Calculated properties

With PBE+U, we obtain for GaFeTl2F7 (Imma, no. 74) a largest spin moment on one atom of 3.780 μB. With PBE, we obtain for YNaC2O6 (C2, no. 5) (under uniaxial strain of +0.8% in the [100] direction) a volume of 12.5 Å³/atom. With r²SCAN+rVV10, we obtain for InGa3Se3S (P3m1) (+1.5% uniaxial strain along [0001], other dimensions held) a theoretical band gap of 1.41 eV. With r2SCAN, we obtain for HgCuPb2O4 (P4/mmm, no. 123) a theoretical band gap of 0.00 eV. When RbF (Fm-3m) is measured, the band gap is 10.3 eV. Calculations on RbF (rubidium fluoride) (Pm-3m, no. 221) with GW (G₀W₀@PBE) yield a theoretical band gap of 9.16 eV. With r2SCAN, we obtain for Ca2HgCdS4 (P3m1, no. 156) a bulk modulus of 48 GPa. With SevenNet-l3i5 (machine-learned potential), we obtain for Al4Ba (I4/mmm, no. 139) (ε_biax = +4.5% in the (001) plane) a volume of 25.0 Å³/atom. With PBE+D3(BJ), we obtain for Mg2PCl (R3m, no. 160) a mean electron mass of 0.19 m_e.